Computed values

At the DFT-r2SCAN level, Ru$_{2}$PtAl$_{3}$ in P4/mmm (at 10 GPa) shows a N(E) within ~0.2 eV of E$_{F}$ of 0.407 states/eV per atom. According to DFT (LDA), TiTa2Ge2 in P4/mbm (+6.75% shear strain between [001] and [100]) has a N(E) within ~0.2 eV of E$_{F}$ of 0.359 states/eV per atom. According to SCAN+rVV10, Ta$_{2}$Cr$_{3}$C$_{2}$N$_{3}$ in P3m1 (-0.75% equibiaxial strain in (0001)) has a N(E) within ~0.2 eV of E$_{F}$ of 0.228 states/eV per atom, an E$_{strain}$ of 2.628 meV/atom and a mean in-plane stress σ$_{∥}$ (positive = tensile) of -5.773 GPa. At the rev-vdW-DF2+SOC level, C38-type manganese aluminum germanide (-0.5% uniaxial deformation along [100]) shows a N(E) within ~0.2 eV of E$_{F}$ of 0.561 states/eV per atom, a highest spin moment of any atom of 1.749 Bohr magnetons and a maximum on-site orbital magnetic moment (absolute value) of 0.021 Bohr magnetons. Measurements on unstrained MnAlGe (P4/nmm) find an ordered moment of 1.4 μB (powder, for Mn, neutron diffraction). According to DFT-r2SCAN, fcc gold (+1.5% (111) biaxial strain, out-of-plane dimension fixed) has a N(E) within ~0.2 eV of E$_{F}$ of 0.276 states/eV per atom, a Fermi velocity averaged over the Fermi surface of 14.13 10⁵ m/s and a mean in-plane stress σ$_{∥}$ (positive = tensile) of 4.068 GPa. At the SG4 level, Ti$_{5}$Fe$_{4}$Au in P4/mmm shows a N(E) within ~0.2 eV of E$_{F}$ of 0.499 states/eV per atom. According to DFT-r2SCAN, Pd$_{7}$Sn$_{3}$ in C2/m has a N(E) within ~0.2 eV of E$_{F}$ of 0.384 states/eV per atom. At the DFT (LDA) level, ScRu$_{2}$As$_{2}$ in I4/mmm (using the ScRu$_{2}$P$_{2}$ cell parameters) shows a N(E) within ~0.2 eV of E$_{F}$ of 0.416 states/eV per atom. According to DFT-HSE06, TiWSe$_{4}$ in P2/m (using the HfWSe$_{4}$ cell parameters) has a N(E) within ~0.2 eV of E$_{F}$ of 0.472 states/eV per atom. At the DFT-r2SCAN level, Ca$_{2}$Ni$_{4}$AgSb$_{3}$ in P$\bar{4}$m2 shows a N(E) within ~0.2 eV of E$_{F}$ of 0.517 states/eV per atom. According to DFT-r2SCAN, MnAu$_{5}$ in Cmmm has a N(E) within ~0.2 eV of E$_{F}$ of 0.331 states/eV per atom, a spin polarization ratio near the Fermi energy of -19.15 % and a highest spin moment of any atom of 4.251 Bohr magnetons. According to DFT-r2SCAN, PtBiSe in Pmn2$_{1}$ (shear strain of +1.5% between the [001] and [100] directions) has a N(E) within ~0.2 eV of E$_{F}$ of 0.525 states/eV per atom, an E$_{strain}$ of 0.436 meV/atom and a shear component of the stress tensor of 0.389 GPa. According to DFT-HSE06, Hf$_{4}$ZnGaN$_{2}$ in P$\bar{6}$m2 has a N(E) within ~0.2 eV of E$_{F}$ of 0.233 states/eV per atom. According to WC, Pt$_{2}$Al$_{3}$ in P$\bar{3}$m1 (under uniaxial strain of +2.4% in the [0001] direction, other dimensions fixed) has a N(E) within ~0.2 eV of E$_{F}$ of 0.173 states/eV per atom. According to HISS, Cr$_{7}$Ge in Pm$\bar{3}$ (+2% (111) biaxial strain, out-of-plane dimension fixed) has a N(E) within ~0.2 eV of E$_{F}$ of 0.494 states/eV per atom, an E$_{strain}$ of 15.24 meV/atom and a mean in-plane stress σ$_{∥}$ (positive = tensile) of 10.23 GPa. According to LAK, Zr3Ti3GaBi2 in P-62m has a N(E) within ~0.2 eV of E$_{F}$ of 0.252 states/eV per atom. According to DFT-PBEsol, NbRu$_{4}$Ge$_{3}$ in Pmmm has a N(E) within ~0.2 eV of E$_{F}$ of 0.400 states/eV per atom. According to optB88-vdW, RhIn$_{3}$ in Cmcm has a N(E) within ~0.2 eV of E$_{F}$ of 0.357 states/eV per atom. At the DFT-PBEsol level, V$_{6}$NO in R$\bar{3}$ (using the Ti$_{6}$NO cell parameters) shows a N(E) within ~0.2 eV of E$_{F}$ of 1.262 states/eV per atom. According to DFT (LDA), an atomically thin sheet of ZrSnSe$_{4}$ (+1% in-plane biaxial strain) has a N(E) within ~0.2 eV of E$_{F}$ of 0.243 states/eV per atom. According to DFT-PBEsol, Cr4BC in I422 (+0.8% biaxial strain in the (001) plane) has a N(E) within ~0.2 eV of E$_{F}$ of 0.854 states/eV per atom, an E$_{strain}$ of 2.082 meV/atom and a mean in-plane stress σ$_{∥}$ (positive = tensile) of 4.657 GPa. According to DFT-HSE06, Y$_{3}$Ru$_{2}$In in P4/mmm (-1% uniaxial deformation along [100]) has a N(E) within ~0.2 eV of E$_{F}$ of 0.421 states/eV per atom, an E$_{strain}$ of 1.119 meV/atom and a stress along the uniaxial loading direction (positive for tension) of -1.429 GPa. According to optB88-vdW, Nb$_{3}$TaVN$_{5}$ in Cm (remark: doubtful: the average over energy may be far from the value at the Fermi level itself, and can even change the other way) has a N(E) within ~0.2 eV of E$_{F}$ of 0.140 states/eV per atom. At the DFT-r2SCAN level, HfCoNiSi$_{3}$ in R3m (+0.5% equibiaxial strain in (0001)) shows a N(E) within ~0.2 eV of E$_{F}$ of 0.318 states/eV per atom, an E$_{strain}$ of 0.590 meV/atom and a mean in-plane stress σ$_{∥}$ (positive = tensile) of 1.412 GPa. According to optB88-vdW, Nb$_{6}$CuAsP in P$\bar{6}$ (+2.4% equibiaxial strain in (0001)) has a N(E) within ~0.2 eV of E$_{F}$ of 0.896 states/eV per atom. According to DFT-PBEsol, Zr2CoSi2 in Immm has a N(E) within ~0.2 eV of E$_{F}$ of 0.600 states/eV per atom. At the DFT (LDA) level, Pb$_{3}$HgTe$_{4}$ in P4/mmm shows a N(E) within ~0.2 eV of E$_{F}$ of 0.369 states/eV per atom. According to DFT (LDA), CaAuGa$_{6}$ in P4/mmm (+3% equibiaxial strain in (001)) (remark: doubtful: the k-mesh, or the interpolation on it, may be too coarse) has a N(E) within ~0.2 eV of E$_{F}$ of 0.320 states/eV per atom. At the DFT-HSE06 level, Ag$_{2}$CuSnS$_{4}$ in I$\bar{4}$2m shows a N(E) within ~0.2 eV of E$_{F}$ of 0.460 states/eV per atom. According to DFT (LDA), Zr$_{3}$STe$_{5}$ in P3m1 has a N(E) within ~0.2 eV of E$_{F}$ of 0.304 states/eV per atom. At the DFT-HSE06 level, MnFeGe in Pmmn (at 4 GPa) shows a N(E) within ~0.2 eV of E$_{F}$ of 0.440 states/eV per atom, a spin polarization ratio near the Fermi energy of -28.26 % and a highest spin moment of any atom of 4.155 Bohr magnetons. According to DFT-r2SCAN, MgZrZn in P4/nmm (shear strain of +3% between the [100] and [001] directions) has a N(E) within ~0.2 eV of E$_{F}$ of 0.522 states/eV per atom, an E$_{strain}$ of 3.442 meV/atom and a shear component of the stress tensor of 1.864 GPa.